face-centered cubic Zr(001) surface, 11.3 Å thick film by LDA -> calculated band gap 0.00 eV; vs lab value: bulk Zr (P63/mmc): band gap 0 eV (a metal, no gap)
GeSi3 (Pmc21), (010) surface, 20.1 Å film, hydrogen-capped by HSE06@PBE -> calculated minimum direct band gap 1.193 eV
Se (P3_121, trigonal), Cl_Se, dopant: Cl, 3.7% by PBE+D4 (remark: doubtful) -> total spin magnetic moment of the cell 0.035 Bohr magnetons, largest atomic spin magnetic moment 0.006 Bohr magnetons
SnInAg6 (P4/mmm, tetragonal) by PBEsol -> electronic density of states near the Fermi level (within about 0.4 eV) 0.299 states/eV per atom
Cu (Fm-3m), (001) surface, 10.7 Å film by PBE+D3(BJ) -> workfunction 4.56 eV; vs lab value: work function 4.59 eV (fcc, single crystal, (001) face)
rocksalt ScN (Fm-3m, cubic) by PBE -> mass density 4.266 g/cc, average distance between Sc and its 6 nearest neighbours 2.256 Å; vs lab value: density 4.2 g/cm³
NbMo2WSe8 (Pmm2) by GFN1-xTB (tight binding) -> cell volume per atom 18.9 Å3/atom
Ti2Mo2CN (Imm2), (100) surface, 4.2 Å film by PBEsol -> workfunction 3.63 eV
ZnCd2STe2 (Imm2, orthorhombic) by PBE0@PBE -> calculated band gap 2.14 eV
NbS2 (P6_3/mmc, hexagonal), Bi_Nb, sublattice concentration 1/8 by GFN1-xTB (tight binding) (remark: doubtful: it relaxed to a cell whose proportions differ from the given one's by over 8%) -> electronic density of states near the Fermi level (within about 0.4 eV) 0.906 states/eV per atom
FeSe (P4/nmm, tetragonal), two-dimensional (2D) nanosheet, 3-layer by LDA (remark: doubtful) -> workfunction 4.20 eV; vs lab value: FeSe (P4/nmm): work function 5.05 eV (on the (001) face, by laser photoemission, on a cleaved crystal)
Nb3CN2(010) surface (Immm, orthorhombic), 6.6 Å thick film by PBEsol (remark: doubtful: it includes the strain energy of another functional's geometry) -> surface energy 1.60 J m⁻²